VSnS4 [P3m1, #156], on the lattice of VSnSe4
functional: PBE+D3(BJ)
total magnetic moment per atom: 0.17 Bohr magnetons per atom

CeAlGe [I41md], -3% uniaxial strain along [100]
functional: PBEsol
total magnetic moment per atom: 0.29 Bohr magnetons per atom
experimental value: unstrained CeAlGe (I41md): saturation moment per atom 0.4 μB (in a saturating field, along c, 1.8 K, vibrating-sample magnetometry at 140 kOe)

PtNi3 [Pm-3m], on the lattice of MnNi3
functional: PBEsol
remark: doubtful
total magnetic moment per atom: 0.44 Bohr magnetons per atom
experimental value: unstrained PtNi3 (Cu3Au type, Pm-3m): saturation moment per atom 0.415 μB (0 K, ordered state)

KMnSnF7 [Cmcm, #63]
functional: r²SCAN
total magnetic moment per atom: 0.00 Bohr magnetons per atom

ScFeBC [P4mm, #99]
functional: rVV10
total magnetic moment per atom: 0.37 Bohr magnetons per atom

CoFe [Cmmm, #65], at 6 GPa
functional: PBEsol
total magnetic moment per atom: 2.11 Bohr magnetons per atom
experimental value: CoFe (CuZn type, Pm-3m) at ambient pressure: saturation moment per atom 2.35 μB (0 K, ordered state)

LiScMn2O4 [P4/mmm, #123], on the lattice of LiScFe2O4
functional: optB88-vdW
total magnetic moment per atom: 0.78 Bohr magnetons per atom

Mn5S8 [C2/m]
functional: LDA
total magnetic moment per atom: 0.12 Bohr magnetons per atom

Fe7CoNi6 [P4/mmm, #123]
functional: r²SCAN
total magnetic moment per atom: 1.80 Bohr magnetons per atom

RuAg [Cmmm, #65]
functional: revPBE
total magnetic moment per atom: 0.37 Bohr magnetons per atom

CuVOSe [Pmm2, #25]
functional: PBEsol
total magnetic moment per atom: 0.42 Bohr magnetons per atom

Mg3Co3B4O12 [R3, #146]
functional: PBE+U
total magnetic moment per atom: 0.14 Bohr magnetons per atom

CrCl3, sheet
functional: PBE
total magnetic moment per atom: 0.00 Bohr magnetons per atom

rutile VO2 [P42/mnm, #136], +2% uniaxial strain along [001]
functional: LDA
total magnetic moment per atom: 0.26 Bohr magnetons per atom

CrMn2S3 [C2/m]
functional: PBEsol
total magnetic moment per atom: 0.11 Bohr magnetons per atom

CrMn4GeC [Cmc21, #36]
functional: PBE
total magnetic moment per atom: 0.27 Bohr magnetons per atom

cubic double perovskite Sr2CrReO6, -1.5% biaxial strain in the (111) plane
functional: PBE
remark: doubtful
total magnetic moment per atom: 0.10 Bohr magnetons per atom
experimental value: Sr2CrReO6 (Fm-3m): saturation moment per atom 0.129 μB (film, magnetometry)

LiAgFeTe2 [C2/m, #12]
functional: LDA
remark: not the ground state
total magnetic moment per atom: 0.63 Bohr magnetons per atom

KFeSe2 [C2/c, #15], +1.5% biaxial strain in the (001) plane
functional: r²SCAN
total magnetic moment per atom: 0.00 Bohr magnetons per atom

MnSnTa2O8 [C2/m], spins ferromagnetic
functional: HSE06
total magnetic moment per atom: 0.42 Bohr magnetons per atom

FeNiC2O6 [R-3]
functional: RPBE
remark: not the ground state
total magnetic moment per atom: 0.60 Bohr magnetons per atom

NaFeSn2O6 [C2/c, #15], spins ferromagnetic
functional: LDA
total magnetic moment per atom: 0.50 Bohr magnetons per atom

Co2NiAg [P3m1, #156], +1% uniaxial strain along [0001]
functional: PBEsol
total magnetic moment per atom: 0.96 Bohr magnetons per atom

Fe6PtNi [P4/mmm, #123], -2.25% biaxial strain in the (110) plane
functional: LDA
total magnetic moment per atom: 2.09 Bohr magnetons per atom

Fe2Co2PtNi3 [P4mm, #99], -1% uniaxial strain along [001]
functional: PBE
total magnetic moment per atom: 1.40 Bohr magnetons per atom

NaLa4CoO8 [Cmmm, #65]
functional: PBE+U
total magnetic moment per atom: 0.00 Bohr magnetons per atom

Mo3ReS6Se2 [P3m1, #156]
functional: PBE+D3(BJ)
total magnetic moment per atom: 0.03 Bohr magnetons per atom

CuInSn2O6 [Amm2, #38]
functional: HSE03
total magnetic moment per atom: 0.00 Bohr magnetons per atom

BeV2In2 [Cmce, #64]
functional: PBE
total magnetic moment per atom: 0.00 Bohr magnetons per atom

MoCo2Si [Fm-3m, #225], on the lattice of CrCo2Si
functional: vdW-DF-cx
total magnetic moment per atom: 0.27 Bohr magnetons per atom

FeCo9 [P-6m2, #187]
functional: PBE
total magnetic moment per atom: 1.66 Bohr magnetons per atom

Fe4C [P-43m, #215]
functional: AM05
total magnetic moment per atom: 1.67 Bohr magnetons per atom